Computed values

rhombohedral PtNiF2 (R-3m), +2.4% biaxial strain in the (0001) plane by DFT (LDA) => computed band gap 0.00 eV
cubic PbTi2ZrO6 (Fm-3m), at 8 GPa by SCAN => computed band gap 0.00 eV
orthorhombic C2Cl4N3P (Cmcm), -1% uniaxial strain along [001] by DFT (LDA) => computed band gap 3.70 eV
orthorhombic Li2LaNi (Cmcm), on the lattice of Mg2LaNi by DFT (r2SCAN) => computed band gap 0.00 eV
Mn2IrCo2PdGa2 (P-4m2) by PBEsol+DMFT => computed band gap 0.00 eV
monoclinic Cs2Ca2H2Cl3F (C2/m) by hybrid DFT (HSE06) => computed band gap 4.78 eV
orthorhombic Sr2CuF6 (Cmce) by evGW0@r²SCAN => computed band gap 8.87 eV
rhombohedral LiTmS2 (R-3m) by DFT (r2SCAN) (remark: doubtful: so small a gap may close between the k-points) => computed band gap 0.05 eV
triclinic C20H24N4O10 (P-1), at 1.5 GPa by CAM-B3LYP => computed band gap 5.92 eV
orthorhombic indium monosulfide (Pnnm), +3% shear strain between [010] and [001] by mBEEF => computed band gap 1.83 eV; vs measured: unstrained InS (orthorhombic, Pnnm): band gap = 2.07 eV (4.2 K)
orthorhombic MgIn2GaSn2 (Ibam) by optB88-vdW => computed band gap 0.00 eV
monoclinic LiBi4Nb3O14 (C2/c) by CAM-B3LYP => computed band gap 6.89 eV; vs measured: band gap = 3.0 eV (UV-visible spectra)